crystal & space group & case & theory & remark & result & experiment \\
\hline
tetragonal Al4Ni3Ti & I4/mmm & (100) surface, 7.7 Å thick layer & r2SCAN meta-GGA & - & WF 4.49 eV & - \\
triclinic Cd2Mg2STe3 & P1 & - & HSE06 hybrid DFT & - & theoretical maximum bandgap in the neighbourhood of the Fermi energy 2.048 eV; theoretical HOMO-LUMO gap 2.048 eV & - \\
bunsenite (NiO) & - & point defect C_O, 1/16 substitution & DFT (PBEsol) & not the ground state; doubtful: the moment doesn't fit the electron count, so bands are partly filled on this k-mesh & N(E) within ~0.4 eV of EF 0.626 states/eV per atom; spin polarization near EF -4.51 %; net spin magnetic moment per cell 6.944 Bohr magnetons; largest atomic spin magnetic moment 1.278 Bohr magnetons & - \\
tetragonal Al4Ni2PtRu & P4mm & point defect V_Pt^×, 32-site supercell, all Δμ = 0 relative to the elemental phases & MS0 & doubtful: it includes the strain energy of another functional's geometry & defect formation energy 2.14 eV & - \\
CdInGaGeN4 & I-4 & - & r2SCAN meta-GGA & - & cell volume per atom 13.3 A^3/atom & - \\
Hf2Zr3TiFeSe2 & Cm & - & AM05 & - & N(E) within ~0.4 eV of EF 0.800 states/eV per atom & - \\
cubic Ru12W & Im-3 & (001) surface, 3.6 Å thick layer & DFT (PBEsol) & - & WF 4.74 eV & - \\
monoclinic Co2Sn3Y3 & C2/m & (010) surface, 10.8 Å thick layer & SG4 & - & WF 4.09 eV & - \\
monoclinic O6Pb2RuSr & P2_1/c & (001) surface, 8.3 Å thick layer & SevenNet-l3i5 (machine-learned potential) & - & surface energy γ 0.43 J/m² & - \\
orthorhombic CoO3Te & Pnma & - & PBEsol+SOC & not the ground state & largest atomic spin magnetic moment 2.554 Bohr magnetons; maximum absolute local orbital moment 0.188 Bohr magnetons & - \\
Pt6PdAl & P4/mmm & - & r2SCAN meta-GGA & - & a-axis lattice constant 3.914 Å; c 7.802 Å & - \\
orthorhombic BaSi2 & Pnma & - & HSE06 hybrid DFT & - & theoretical maximum bandgap in the neighbourhood of the Fermi energy 1.273 eV; theoretical HOMO-LUMO gap 1.273 eV & band gap = 1.24 eV (diffuse reflectance) \\
tetragonal CoFe5 & P4/mmm & - & r2SCAN meta-GGA & - & N(E) within ~0.4 eV of EF 0.500 states/eV per atom; spin polarization near EF -30.64 %; largest atomic spin magnetic moment 2.836 Bohr magnetons & - \\
tetragonal CoFe6Si & P4/mmm & - & DFT (PBEsol) & - & N(E) within ~0.4 eV of EF 0.875 states/eV per atom; spin polarization near EF -8.40 %; largest atomic spin magnetic moment 2.431 Bohr magnetons & - \\
cubic BaO3Sn & Pm-3m & point defect Ca_Sn, 1/8 substitution & OFR2 & doubtful: the moment doesn't fit the electron count, so bands are partly filled on this k-mesh & net spin magnetic moment per cell 1.063 Bohr magnetons; largest atomic spin magnetic moment 0.056 Bohr magnetons & - \\
Pt5NiP & P4/mmm & Zn substituting for Ni, 1 in 4 & DFT-LDA & - & N(E) within ~0.4 eV of EF 1.042 states/eV per atom; largest atomic spin magnetic moment 0.013 Bohr magnetons & - \\
rhombohedral FeMn3Mo2 & R-3m & - & DFT (PBEsol) & - & spin polarization near EF -0.45 %; largest atomic spin magnetic moment 0.384 Bohr magnetons & - \\
triclinic CaPdZn11 & P-1 & point defect V_Zn^× (site 4 of 7), 26-atom simulation cell & OFR2 & - & N(E) within ~0.4 eV of EF 0.341 states/eV per atom & - \\
Cs2AgVS4 & Fddd & Sn substituting for V, 25% Sn & DFT (PBEsol) & - & a-axis lattice constant 5.863 Å; cell length b 13.82 Å; c 24.08 Å; average nearest-neighbor distance at the 4-coordinate dopant site 2.400 Å; relative change in volume per atom 2.012 % & - \\
hexagonal In2Pt3 & P6_3/mmc & point defect Lu_In (site 1 of 3), 1/16 substitution & r²SCAN+SOC & - & N(E) within ~0.4 eV of EF 0.237 states/eV per atom & - \\
B5P2AsSb2 & R3m & - & MS0 & doubtful: it includes the strain energy of another functional's geometry & formation energy 0.03 eV/atom & - \\
orthorhombic La3Mn2N5 & Immm & (100) surface, 5.4 Å thick layer & r2SCAN meta-GGA & not the ground state; doubtful: the cell's symmetry or starting geometry may have kept it from a lower structure & WF 3.07 eV & - \\
tetragonal Pt5WZn4 & P4/mmm & - & OFR2 & doubtful: it includes the strain energy of another functional's geometry & formation energy -0.49 eV/atom & - \\
tetragonal ordered In0.6Ga0.4Te & I4/mmm & (001) surface, 15.0 Å thick layer & DFT-LDA & - & N(E) within ~0.2 eV of EF 0.482 states/eV per atom & - \\
tetragonal MnPt2Zr & I-4m2 & (100) surface, 7.8 Å thick layer & HSE06 hybrid DFT & - & N(E) within ~0.2 eV of EF 0.435 states/eV per atom; spin polarization near EF 17.32 %; largest atomic spin magnetic moment 4.508 Bohr magnetons & - \\
tetragonal Pd2Si2Y & I4/mmm & (100) surface, 8.2 Å thick layer & r²SCAN+SOC & - & WF 4.33 eV & - \\
La6AuGa & C2/m & Zn substituting for Ga, 1 in 4 & r²SCAN+rVV10+SOC & doubtful: it includes the strain energy of another functional's geometry & substitution energy 0.77 eV & - \\
Se6TiZr2 & - & point defect Se_Ti^× in a sheet, 36-atom simulation cell & DFT (PBEsol) & - & theoretical HOMO-LUMO gap 0.187 eV & - \\
F2ORe & - & point defect Bi_Re in a sheet, 1/8 substitution & HSE06 hybrid DFT & doubtful & electron affinity 6.37 eV & - \\
hexagonal AlPt5 & P-62m & (10-10) surface, 4.1 Å thick layer & HSE06 hybrid DFT & - & N(E) within ~0.2 eV of EF 0.850 states/eV per atom & - \\
triclinic Cl2Ge2O2Zn & P-1 & - & HSE06 hybrid DFT & - & theoretical band-gap energy 3.41 eV & - \\
CrB-type GaSc & - & (100) surface, 11.9 Å thick layer & HISS & - & N(E) within ~0.2 eV of EF 0.735 states/eV per atom & - \\